Computed values

Task: estimate the PET-OMat-S (machine-learned potential) result for Ba2Au3Ga [Pmm2].
Answer: volume per atom 29.1 Å3/atom

Q: What does HISS give for Fr1 In1 Se2 [R-3m, rhombohedral]?
A: The volume per atom is 30.7 Å3/atom.

Task: estimate the PBEsol+D3(BJ) result for carobbiite (KF) ((111) in-plane biaxial strain of -0.8%).
Answer: volume per atom 17.7 Å3/atom
Experiment gives unstrained KF (Fm-3m) a volume of 19.11 Å³/atom (diffraction).

Task: estimate the PET-OMAD-S (machine-learned potential) result for Nb2 Ta2 V1 [P-1, triclinic].
Answer: volume per atom 16.7 Å3/atom

Task: estimate the SG4 result for Cl6 Cs2 Ir1 Li1 [Fm-3m, cubic].
Answer: volume per atom 25.3 Å3/atom

Q: What does PBEsol give for Se1 Zr1 [P4/nmm, tetragonal]?
A: The volume per atom is 19.6 Å3/atom.

Q: What does PET-OMAD-S (machine-learned potential) give for C3 Si2 Ta1 [P3m1, trigonal]?
A: The volume per atom is 11.6 Å3/atom.

Task: estimate the HSE06 result for Cd1 Sr1 Zn1 [P4/nmm, tetragonal].
Answer: volume per atom 28.3 Å3/atom

Q: What does r²SCAN give for O2 Pb1 [I4₁/amd, tetragonal] ((100) in-plane biaxial strain of -3%)?
A: The volume per atom is 15.4 Å3/atom.
As measured, unstrained O2 Pb1 (P42/mnm) has a volume of 13.88 Å³/atom (diffraction).

Q: What does PBEsol give for V2InC [P63/mmc]?
A: The volume per atom is 13.0 Å3/atom.

Q: What does HSE06 give for As3 B4 In3 P4 [R3m, rhombohedral]?
A: The volume per atom is 17.3 Å3/atom.

Q: What does HSE06 give for Al1 B2 Ga2 P5 [R3m, rhombohedral]?
A: The volume per atom is 16.8 Å3/atom.

Q: What does LDA give for Cu1 Ga2 Ta1 [P4/mmm, tetragonal]?
A: The volume per atom is 14.0 Å3/atom.

Q: What does HSE06 give for AlGaNP [P1] (+0.75% uniaxial strain along [100])?
A: The volume per atom is 15.3 Å3/atom.

Task: estimate the HSEsol result for As1 Sr2 [I4/mmm, tetragonal].
Answer: volume per atom 31.9 Å3/atom

Q: What does rev-vdW-DF2 give for Hf1 V4 Zr1 [F-43m, cubic]?
A: The volume per atom is 16.0 Å3/atom.

Task: estimate the r²SCAN result for Mg1 S4 Zn3 [Amm2, orthorhombic].
Answer: volume per atom 20.3 Å3/atom

Q: What does r²SCAN give for Ba1 Cl6 Cs2 Sr1 [P4/m, tetragonal]?
A: The volume per atom is 37.9 Å3/atom.

Q: What does PBEsol give for Pt1 S1 Si1 [Pca2₁, orthorhombic] (pressure: 5 GPa)?
A: The volume per atom is 15.5 Å3/atom.

Q: What does r²SCAN give for Cd1 Li2 Se2 Sn1 Te2 [Fmm2, orthorhombic]?
A: The volume per atom is 29.4 Å3/atom.

Q: What does r²SCAN+D3(BJ)-ATM give for MoSi2-type Au2Al [I4/mmm] (+0.8% uniaxial strain along [110])?
A: The volume per atom is 16.3 Å3/atom.

Task: estimate the r²SCAN result for Mo2 Ru1 Ti2 [I4/mmm, tetragonal].
Answer: volume per atom 15.2 Å3/atom

Q: What does r²SCAN give for Ba2 F6 Mg1 [I4/mmm, tetragonal]?
A: The volume per atom is 14.8 Å3/atom.

Q: What does PET-OMAD-S (machine-learned potential) give for SbAsN6 [R3] (+0.5% uniaxial strain along [11-20])?
A: The volume per atom is 11.7 Å3/atom.